Computed values

crystal & space group & case & theory & remark & result & experimental value \\
\hline
GaSb$_3$N$_3$As & P3m1 & - & DFT (PBEsol) & without LO-TO splitting & top optical phonon 547 cm⁻¹ & - \\
CdS & P4$_2$/mnm & - & WC & - & calculated smallest direct gap 1.128 eV & CdS (P63mc): band gap = 2.42 eV (bulk) \\
CrCdAlF$_6$ & P312 & keeping the CrCdInF$_6$ lattice & r2SCAN+rVV10 & - & largest spin moment on one atom 2.566 μB & - \\
AlBiO$_3$ & C2/m & - & r2SCAN+D3(BJ) & - & highest zone-centre vibration of the computed cell 666.4 cm⁻¹ & - \\
K3NbSeTe3 & R3m & - & AM05 & - & volume 38 Å³ per atom & - \\
WNi$_2$ & P6/mmm & - & PET-OMAD-S (machine-learned potential) & - & volume 12 Å³ per atom & - \\
CoNiW2P4 & P-3m1 & - & DFT (PBEsol) & - & bulk modulus 230 GPa & - \\
LaY2LuO6 & P3m1 & - & TM & - & volume 14 Å³ per atom & - \\
Zn$_2$SnO$_4$ & I$\bar{4}$2m & - & r2SCAN meta-GGA & - & density 5.223 g/cm³; mean distance to the nearest neighbour 1.964 Å; lattice constant a 4.577 Å; lattice constant c 9.516 Å; mean distance from the Sn site to its 4 nearest neighbours 1.963 Å & Zn2SnO4 (spinel, Fd-3m): density = 6.393 g/cm³ (X-ray density) \\
monoclinic Ga$_2$S$_3$ & Cc & -1.5% uniaxial deformation along [010] & PET-OMat-S (machine-learned potential) & - & volume 23 Å³ per atom & unstrained Ga2S3 (Cc): volume = 21.34 Å³/atom (294 K, diffraction) \\
V2WSi2 & P4/mbm & - & MACE-MPA-0 (machine-learned potential) & - & elastic constant C44 143.4 GPa; Poisson's ratio (Hill average) 0.262; longitudinal speed of sound in a polycrystal 6.777 km/s; transverse speed of sound in a polycrystal 3.851 km/s; elastic Debye temperature 536.7 K & - \\
HfV$_3$P$_2$ & I4mm & (110) in-plane biaxial strain of +0.75% & HISS & - & density of states within about 0.2 eV of the Fermi level 0.418 states/eV per atom; energy relative to the unstrained cell 2.517 meV/atom; mean in-plane stress, positive in tension 3.804 GPa & - \\